Calculated properties

DFT (PBEsol) predicts that K2AgTlF6 (space group Fm-3m) has a volume of 18.0 Å3/atom. DFT (PBEsol) predicts that WN (space group P63mc) (started as wurtzite) has a volume of 11.5 Å3/atom. Measurements on WN (P-6m2) find a volume of 10.23 Å³/atom (diffraction). MACE-MPA-0 (machine-learned potential) gives Te3MoO12 (space group Im-3m) a volume of 13.9 Å3/atom. MACE-MPA-0 (machine-learned potential) predicts that Mg2SnGeO6 (space group R3) (+2% biaxial strain in the (11-20) plane) has a volume of 11.0 Å3/atom. PET-OMat-S (machine-learned potential) predicts that SrCaRu2O6 (space group I-42m) (at 4 GPa) has a volume of 11.8 Å3/atom. SevenNet-0 (machine-learned potential) predicts that SrBaRu2O6 (space group Fm-3m) (-1.5% biaxial strain in the (001) plane) has a volume of 12.9 Å3/atom. DFT (PBE) gives B3As2Sb (space group Cm) a volume of 15.4 Å3/atom. GFN1-xTB (tight binding) predicts that Ge2SiC (space group P3m1) (at 4 GPa) has a volume of 18.0 Å3/atom. DFT (PBEsol) gives Zn4GeS6 (space group Cc) a volume of 19.7 Å3/atom. DFT (PBEsol) predicts that In3NTe3 (space group P-62m) has a volume of 25.6 Å3/atom. DFT (PBE) gives Ga5NAs4 (space group R3m) a volume of 21.3 Å3/atom. DFT (PBEsol) predicts that Sr2HfMnO6 (space group P4/mmm) (remark: not the ground state) has a volume of 12.4 Å3/atom.